First-principles data

Task: estimate the PET-OMat-S (machine-learned potential) result for CuGaAsCl (space group I212121) (-2.4% (100) biaxial strain).
Answer: cell volume per atom 22.5 Å3/atom

Task: estimate the LDA result for cubic rubidium manganese fluoride.
Answer: cell volume per atom 14.0 Å3/atom

Task: estimate the PET-MAD-S 1.6+D3(BJ) (machine-learned potential) result for ordered AlSe0.5S0.5 (space group P-3m1) (P3m1 ordered phase, 0% dissimilar pairs).
Answer: cell volume per atom 23.2 Å3/atom

Task: estimate the PET-OMAD-S+D3(BJ) (machine-learned potential) result for ordered Sr0.5Ba0.5ZrO3 (space group P4/mmm).
Answer: cell volume per atom 14.1 Å3/atom

Q: What does PBEsol give for Cd2Zn2STe3 (space group Pm)?
A: The cell volume per atom is 28.6 Å3/atom.

Task: estimate the SevenNet-l3i5+D3(BJ) (machine-learned potential) result for As2Te3 (arsenic telluride) (space group C2/m).
Answer: cell volume per atom 27.5 Å3/atom
When it is measured, the volume is 28.25 Å³/atom (diffraction).

Q: What does PBEsol give for Ca3ZnO4 (space group Pmm2)?
A: The cell volume per atom is 14.9 Å3/atom.

Q: What does WC give for ordered HgS0.5Te0.5 (space group P3m1)?
A: The cell volume per atom is 30.0 Å3/atom.

Task: estimate the MACE-MPA-0+D3(BJ) (machine-learned potential) result for HfSSe (space group P3m1).
Answer: cell volume per atom 22.7 Å3/atom

Q: What does MACE-MPA-0 (machine-learned potential) give for Y3In2N5 (space group R-3m)?
A: The cell volume per atom is 14.1 Å3/atom.

Task: estimate the r2SCAN result for Au3Sb (space group Pmm2) (remark: doubtful: it relaxed to a cell whose proportions differ from the given one's by over 8%).
Answer: cell volume per atom 20.1 Å3/atom

Q: What does r2SCAN give for ZnGaAlSe4 (space group I-4) (at 1 GPa)?
A: The cell volume per atom is 23.7 Å3/atom.